Within SevenNet-0+D3(BJ) (machine-learned potential), LuScSi2O7 [C2] is found to have a Voigt–Reuss–Hill shear modulus of 64.79 GPa, a Hill-averaged Young's modulus of 169.8 GPa, a ν<sub>H</sub> of 0.311, an aggregate compressional wave velocity V<sub>P</sub> of 6.956 km s⁻¹, a polycrystalline transverse sound velocity of 3.646 km s⁻¹ and a Debye temperature from elastic constants of 530.0 K.
Ni<sub>7</sub>Ru [Im-3m, No. 229] (on the lattice of Fe7Ru) was studied in DFT-PBE, where its near-Fermi-level density of states (DOS, window half-width ≈ 0.2 eV) equals 1.688 states/eV per atom, its near-E<sub>F</sub> spin polarization equals -39.94 % and its maximum spin magnetic moment on a single atom equals 1.002 μ_B.
Within DFT-PBE, LaAlSi [I4<sub>1</sub>md, No. 109] (+2% biaxial strain in the (001) plane, other dimensions held) is found to have a min. optical phonon freq. at Γ (imag. as negative) of 100.7 cm⁻¹.
Within DFT-PBE, PdCoOS [R3m, No. 160] (+2% biaxial strain in the (11-20) plane) is found to have a mean atomic volume of 13.6 Å3/atom.
Within PBE+D3(BJ), HfSSe [P3m1] (-2.4% biaxial strain in the (0001) plane) (remark: without LO-TO splitting) is found to have a highest optical phonon frequency at Γ of 320 cm⁻¹.
Within DFT-PBE, In<sub>5</sub>AlP<sub>6</sub> [P3m1, No. 156] is found to have an incompressibility of 63 GPa.
Within DFT-PBE, BaTiTe<sub>3</sub> [P6<sub>3</sub>/mmc, No. 194] (-1% biaxial strain in the (0001) plane) is found to have a calculated bandgap energy of 0.00 eV.
Within DFT-PBEsol, MnFePd<sub>3</sub>Ni<sub>3</sub> [P-4m2, No. 115] (-1% biaxial strain in the (001) plane) is found to have a net magnetization of 1.20 μB per atom.
Within DFT (r2SCAN), GaScN<sub>2</sub> [P3m1, No. 156] (on the lattice of GaAlN2) is found to have an avg. NN distance r<sub>NN</sub> of 1.886 angstrom and an average of the 4 shortest interatomic distances from the Sc site of 1.963 angstrom.
Cr<sub>3</sub>Pd<sub>5</sub>Pb<sub>2</sub> [R-3m, No. 166] was studied in DFT-PBE, where its maximum spin magnetic moment on a single atom equals 3.610 μ_B.
Co<sub>2</sub>NiSi<sub>6</sub> [P-3m1, No. 164] (-1.5% biaxial strain in the (0001) plane, other dimensions held) was studied in r2SCAN+rVV10, where its near-Fermi-level density of states (DOS, window half-width ≈ 0.2 eV) equals 0.198 states/eV per atom.
As measured, Zr3N4 (cubic (c-Zr3N4), I-43d) has a band gap of 1.6 eV. Zr3N4 [I-43d] was studied in HSE06@PBE, where its calculated lowest direct band-gap energy E<sub>dir</sub> equals 2.866 eV.
As measured, HfN (Fm-3m) has a volume of 11.53 Å³/atom (diffraction). HfN [P63mc] was studied in DFT-PBE, where its mean atomic volume equals 14.9 Å3/atom.
Ge<sub>3</sub>Si<sub>5</sub>C<sub>4</sub> [P3m1, No. 156] (at 3 GPa) was studied in DFT-PBE (remark: doubtful: the k-mesh, or the interpolation on it, may be too coarse), where its near-Fermi-level density of states (DOS, window half-width ≈ 0.4 eV) equals 0.238 states/eV per atom.
Si2CN4 [Aea2] (+2.4% biaxial strain in the (001) plane) was studied in MACE-MPA-0+D3(BJ) (machine-learned potential), where its mean atomic volume equals 13.8 Å3/atom.
Within GW (G₀W₀@PBE), GeSnO<sub>3</sub> [Amm2, No. 38] is found to have a calculated lowest direct band-gap energy E<sub>dir</sub> of 3.365 eV.
Cd<sub>3</sub>ZnS<sub>4</sub> [Cm, No. 8] was studied in revPBE+D3(BJ) (remark: doubtful: it includes the strain energy of another functional's geometry), where its formation energy from the elements equals -0.71 eV/atom.
Measurements on unstrained SnO2 (P42/mnm) find a band gap of 3.6 eV (300 K, optical). Within GW (G₀W₀@PBE), rutile tin dioxide [P4<sub>2</sub>/mnm, No. 136] (-2% biaxial strain in the (001) plane) is found to have a calculated lowest direct band-gap energy E<sub>dir</sub> of 1.996 eV.
Within DFT (r2SCAN), Sn8C7Ge [P3m1] (remark: doubtful: it includes the strain energy of another functional's geometry) is found to have a formation energy from the elements of 0.72 eV/atom.
Within PET-OMAD-S (machine-learned potential), Sr2AgGaO4 [P4/mmm] is found to have a mean atomic volume of 15.0 Å3/atom.
In experiments on unstrained LaAlO3 (perovskite, R-3c), the density is 6.532 g/cm³ (from unit-cell volume). In experiments on unstrained LaAlO3 (pseudo-cubic perovskite, R-3c), a = 3.79 Å (single crystal, pseudo-cubic lattice parameter). Within DFT-PBEsol, rhombohedral LAO [R-3c, No. 167] (+1% biaxial strain in the (11-20) plane) is found to have an a of 5.383 angstrom, a unit-cell parameter c of 13.18 angstrom, a mass density of 6.504 g/cm³, an avg. NN distance r<sub>NN</sub> of 2.022 angstrom, a d<sub>min</sub>(Al–first shell) of 1.903 angstrom and a longest Al–neighbour distance in the first coordination sphere of 1.911 angstrom.
GeSi<sub>7</sub> [I-42m, No. 121] was studied in DFT (r2SCAN), where its calculated lowest direct band-gap energy E<sub>dir</sub> equals 0.883 eV.
Within LAK, a 2D form of bismuth bromide is found to have a calculated lowest direct band-gap energy E<sub>dir</sub> of 3.590 eV.
Within DFT-PBE, Hf<sub>3</sub>NbN<sub>4</sub> [R-3m, No. 166] is found to have a formation energy from the elements of -1.55 eV/atom.
Within EAM (force field), Fe<sub>2</sub>PtNi<sub>5</sub> [Pmm2, No. 25] is found to have a Voigt–Reuss–Hill shear modulus of 63.62 GPa, a Hill-averaged Young's modulus of 170.2 GPa, a ν<sub>H</sub> of 0.338, an aggregate compressional wave velocity V<sub>P</sub> of 4.851 km s⁻¹, a polycrystalline transverse sound velocity of 2.402 km s⁻¹ and a Debye temperature from elastic constants of 357.7 K.
YSc<sub>6</sub>InN<sub>8</sub> [C2/m, No. 12] (+1.5% biaxial strain in the (001) plane) was studied in DFT-PBEsol, where its average electron effective mass equals 0.25 m_0.
A 2D form of CdZn<sub>3</sub>O<sub>4</sub> was studied in RPBE (remark: doubtful), where its E<sub>vac</sub> − E<sub>VBM</sub> equals 4.97 eV.
Si<sub>3</sub>GeSn<sub>2</sub> [Imm2, No. 44] (+1% uniaxial strain along [010]) was studied in DFT-PBEsol, where its a equals 4.115 angstrom, its length of lattice vector b equals 4.175 angstrom, its unit-cell parameter c equals 17.49 angstrom, its mass density equals 4.358 g/cm³, its avg. NN distance r<sub>NN</sub> equals 2.501 angstrom and its d<sub>min</sub>(Si–first shell) equals 2.416 angstrom.
rocksalt rubidium bromide [Fm-3m, No. 225] was studied in DFT-PBE, where its hole eff. mass (directional harmonic avg.) equals 1.553 m_0.
Within DFT-PBEsol, Pt<sub>3</sub>Ag<sub>5</sub> [Pm, No. 6] is found to have a mean atomic volume of 15.9 Å3/atom.
WMo<sub>3</sub>S<sub>8</sub> [Pmm2, No. 25] was studied in PET-OMat-S+D3(BJ) (machine-learned potential), where its incompressibility equals 60 GPa.
As measured, SiO2 (P41212) has a volume of 14.27 Å³/atom (diffraction). Within Vashishta (force field), low cristobalite (silica) is found to have a mean atomic volume of 13.5 Å3/atom.